Simulation summary

SCAN run on cubic Ca1 H6 Os1 Sr1 (space group #216) finished: formation energy from the elements = -0.70 eV atom⁻¹
MACE-MPA-0 (machine-learned potential) run on trigonal Pb3 Se5 Sn3 Te1 (space group #156) finished: formation energy from the elements = -0.48 eV atom⁻¹
MACE-MPA-0 (machine-learned potential) run on Nb3Co3Al2 (space group R32) (remark: without LO-TO splitting) finished: highest-frequency Γ mode without LO–TO splitting = 297 1/cm
r2SCAN meta-GGA run on tetragonal Cu1 V7 (space group #139) finished: K_0 = 191 GPa
DFT (PBEsol) run on hexagonal Mo1 Ni5 (space group #189), pressurized to 5 GPa finished: DOS near E_F (about ±0.2 eV) = 1.119 states/eV per atom
DFT-LDA run on trigonal Al3 Ga5 S1 Se7 (space group #156), pressurized to 0.5 GPa finished: reciprocal of the direction-averaged inverse hole effective mass = 0.395 mₑ
r2SCAN meta-GGA run on CaPbTeO6 (space group P312) finished: K_0 = 99 GPa
r2SCAN meta-GGA run on tetragonal Ba1 Ca1 Pb1 (space group #129) finished: V/N = 39.8 Å^3/atom
HSE06 hybrid DFT run on hexagonal YCl3 (yttrium chloride) (space group #176) finished: calculated bandgap = 5.40 eV
r2SCAN meta-GGA run on hexagonal MoP (molybdenum phosphide) (space group #194) finished: V/N = 14.4 Å^3/atom; vs lab value: MoP (P-6m2): volume = 14.35 Å³/atom (diffraction)
DFT (PBEsol) run on monoclinic Mo1 O12 W3 (space group #8) (remark: doubtful) finished: reciprocal of the direction-averaged inverse hole effective mass = 1.709 mₑ
rVV10 run on triclinic C4 N5 S3 (space group #2), +2% [010] uniaxial strain, lateral dimensions fixed finished: calculated bandgap = 0.00 eV